Simulation summary

Compound; Space group; System; Method; Volume [Å³/atom]; measured
Hf3S2Se8Ta2; No. 8; +2% equibiaxial strain in (010); PBE+D3(BJ); 23; -
AlBNP; No. 187; -; PBE+D2; 14; -
BiMg14Si; No. 38; +1.5% equibiaxial strain in (001); DFT (PBE); 23; -
AlGaS3; No. 31; -; DFT (PBE); 24; -
Cu3TaTi2; No. 156; at p = 15 GPa; EAM (force field); 13; -
AuPt3; No. 221; -; WC; 16; -
Ba2O6SnTi; No. 225; -; rigid-ion Morse (force field); 13; -
hcp Ag; No. 194; +1.5% equibiaxial strain in (0001); PET-OMat-S (machine-learned potential); 18; unstrained Ag (P63/mmc): volume = 17.81 Å³/atom (diffraction)
Co3NV; No. 221; +0.5% equibiaxial strain in (001); PET-OMat-S (machine-learned potential); 11; -
Cs2CuF6; No. 225; under uniaxial strain of -3% in the [111] direction; DFT (PBE); 21; unstrained Cs2CuF6 (Fm-3m): volume = 19.41 Å³/atom (diffraction)
InSnO3Br; Pmmm; +0.8% biaxial strain in the (001) plane; DFT (PBEsol); 16; -
InB2N3; Fmm2; -; rev-vdW-DF2; 11; -
IOY; No. 129; -; vdW-DF2; 26; -
ZrSiO4; I41/amd; +1.5% biaxial strain in the (100) plane; rigid-ion Morse (force field); 11; unstrained ZrSiO4 (I41/amd): volume = 10.97 Å³/atom (diffraction)
N5Sc3Y2; No. 166; -4.5% equibiaxial strain in (0001); DFT (r2SCAN); 12; -
C2TaV; No. 166; -; DFT (PBEsol); 10; -